Task: estimate the TASK result for a sheet of SnSe2.
Answer: theoretical widest gap near the Fermi level 1.551 eV and theoretical gap between filled and empty levels 1.551 eV

Q: What does r2SCAN meta-GGA give for Cl substituting for Te (site 6 of 7) in CdZn6Te7 [R3m] (4.76% Cl)?
A: The theoretical widest gap near the Fermi level is 0.999 eV and the theoretical gap between filled and empty levels is 0.000 eV.

Task: estimate the DFT-LDA result for a neutral vacancy on the rubidium sublattice (6-fold site) in cubic Rb₃CrH₆ [Fm3̄m] (40-atom cell).
Answer: theoretical widest gap near the Fermi level 1.633 eV and theoretical gap between filled and empty levels 0.000 eV

Task: estimate the HSE06 hybrid DFT result for orthorhombic CsNa₂H₃ [Immm].
Answer: theoretical widest gap near the Fermi level 3.880 eV and theoretical gap between filled and empty levels 3.880 eV

Q: What does r2SCANh give for orthorhombic Rb₇Au₅O₂ [Immm] (remark: doubtful: a label or description may not fit the structure that was computed)?
A: The theoretical widest gap near the Fermi level is 0.580 eV and the theoretical gap between filled and empty levels is 0.580 eV.

Q: What does AM05 give for yttrium-site strontium in M'-type YTaO₄ (1 in 4) (remark: doubtful: the moment doesn't fit the electron count, so bands are partly filled on this k-mesh)?
A: The theoretical widest gap near the Fermi level is 4.081 eV and the theoretical gap between filled and empty levels is 0.000 eV.
Experiment gives YTaO4 (P2/c) an optical gap of 5.1 eV (at an unstated temperature, from absorption and luminescence, on a powder).

Task: estimate the DD-r2SCANH result for trigonal Pb₃Hf₂TiO₉ [P3m1].
Answer: theoretical widest gap near the Fermi level 4.332 eV and theoretical gap between filled and empty levels 4.332 eV

Task: estimate the HSE06 hybrid DFT result for phosphorus-site silicon (next to 4 Al) in rhombohedral In₂Al₅P₃As₄ [R3m] (1 in 9).
Answer: theoretical widest gap near the Fermi level 1.526 eV, theoretical gap between filled and empty levels 0.098 eV and largest spin moment on one atom 0.212 μB

Q: What does r2SCAN+rVV10 give for triclinic Cu₂HfSe₃ [P1̄]?
A: The theoretical widest gap near the Fermi level is 0.675 eV and the theoretical gap between filled and empty levels is 0.675 eV.

Task: estimate the TM result for Pd substituting for Ag in AgNCO [P21/m] (1 in 8).
Answer: theoretical widest gap near the Fermi level 2.072 eV and theoretical gap between filled and empty levels 0.501 eV

Q: What does r2SCAN+D3(BJ)-ATM give for sulfur-site iodine (site 4 of 4) in monoclinic TaS₄ [C2/c] (1 in 32)?
A: The theoretical widest gap near the Fermi level is 0.560 eV and the theoretical gap between filled and empty levels is 0.000 eV.

Q: What does DFT (PBEsol) give for oxygen-site sulfur (next to 1 Mg and 3 Ti) in karrooite (MgTi₂O₅) [Cmcm] (1 in 30)?
A: The theoretical widest gap near the Fermi level is 2.070 eV and the theoretical gap between filled and empty levels is 2.070 eV.
In experiments on undoped MgTi2O5 (Cmcm), the band gap is 3.6 eV (298 K).

Task: estimate the HSE06 hybrid DFT result for 2H-BaNiO₃ [P6₃/mmc].
Answer: theoretical widest gap near the Fermi level 3.329 eV and theoretical gap between filled and empty levels 3.329 eV

Task: estimate the DD-r2SCANH result for HfO2 [Pca21].
Answer: theoretical widest gap near the Fermi level 6.875 eV and theoretical gap between filled and empty levels 6.875 eV
In the lab, HfO2 (phase not stated) shows a band gap of 5.6 eV (approximate, gate dielectric).

Q: What does mTASK give for a neutral vacancy on the antimony sublattice in trigonal CoSb₂O₆ [P3̄1m] (27-atom cell) (remark: not the ground state)?
A: The theoretical widest gap near the Fermi level is 1.211 eV and the theoretical gap between filled and empty levels is 0.000 eV.
In the lab, undoped CoSb2O6 (P42/mnm) shows an optical gap of 1.82 eV (powder, UV-visible spectroscopy).

Task: estimate the HSE06 hybrid DFT result for tetragonal MgZn₂Se₃ [I4̄m2].
Answer: theoretical widest gap near the Fermi level 2.737 eV and theoretical gap between filled and empty levels 2.737 eV

Q: What does r2SCAN+rVV10 give for a neutral ruthenium interstitial in monoclinic K₂RuF₂Cl₄ [C2/m] (36-atom cell)?
A: The theoretical widest gap near the Fermi level is 0.345 eV and the theoretical gap between filled and empty levels is 0.000 eV.

Task: estimate the DFT (PBEsol) result for a neutral copper interstitial defect in monoclinic MgZn₅S₄Se₂ [Cm] (24-atom cell).
Answer: theoretical widest gap near the Fermi level 1.335 eV and theoretical gap between filled and empty levels 0.000 eV

Task: estimate the r2SCAN meta-GGA result for orthorhombic AlVO₄ [Pnc2].
Answer: theoretical widest gap near the Fermi level 2.134 eV and theoretical gap between filled and empty levels 2.134 eV

Task: estimate the rMS-RPBEl result for trigonal KLi₂LuSb₂ [P3̄m1].
Answer: theoretical widest gap near the Fermi level 0.734 eV and theoretical gap between filled and empty levels 0.734 eV

Q: What does HSE06 hybrid DFT give for aluminum-site tin (site 3 of 3) in monoclinic In₂GaAl₃N₆ [Pm] (1 in 6)?
A: The theoretical widest gap near the Fermi level is 1.802 eV and the theoretical gap between filled and empty levels is 0.000 eV.

Q: What does N12 give for cadmium-site gallium (next to 4 S) in orthorhombic Cd₃S₂Se [Pmn2₁] (1 in 12)?
A: The theoretical widest gap near the Fermi level is 0.593 eV and the theoretical gap between filled and empty levels is 0.000 eV.

Task: estimate the TASK result for trigonal In₃GaAl₄P₈ [P3m1].
Answer: theoretical widest gap near the Fermi level 1.772 eV and theoretical gap between filled and empty levels 1.772 eV

Task: estimate the HSE06 hybrid DFT result for a neutral vacancy on the oxygen sublattice (site 3 of 3) in orthorhombic Rb₂LiVO₄ [Cmc2₁] (32-atom cell).
Answer: theoretical widest gap near the Fermi level 2.944 eV and theoretical gap between filled and empty levels 2.628 eV
Experiment gives Rb2LiVO4 (Cmc21) an optical gap of 3.8 eV (at an unstated temperature, by diffuse reflectance, on a polycrystalline sample).